DFT results

DFT-PBE predicts that 2H-WSe₂ ((0001) biaxial strain, ε∥ = +1.5%, ε⊥ = 0) has a hole mass (harmonic mean over directions) of 0.841 m_e. In the lab, WSe2 (single layer, P63/mmc) shows a hole mass of 0.54 m_e (monolayer, film, ARPES).